Simulation summary

Compound  Symmetry  Theory  Result
Ta2VFe3Sb3  Imm2  r2SCAN+rVV10  formation energy from the elements -0.2 eV atom⁻¹
Mg3CdS4  R-3m  HSEsol  formation energy from the elements -1.4 eV atom⁻¹
MnTiBr5  P-1  r2SCAN+U+rVV10  magnetic moment per atom 0.0 μB per atom
MgZrN2  I4_1/amd  PBE  ρ 5.15 g/cm³; ΔE vs. competing phases -158 meV per atom; E_coh 5.92 eV atom⁻¹
Mg3VO4  Cmmm  r2SCAN  formation energy from the elements -2.8 eV atom⁻¹
LaPtAl  Pnma  PBEsol  mean atomic volume 21 Å³ per atom
CoNiSi  P-62m  PBE  bulk modulus B0 194 GPa
YbHfO3  Pnma  the Hubbard-I limit (on PBEsol, with multiplets scaled to measurement)  f-ion oxidation state (Hubbard-I) 2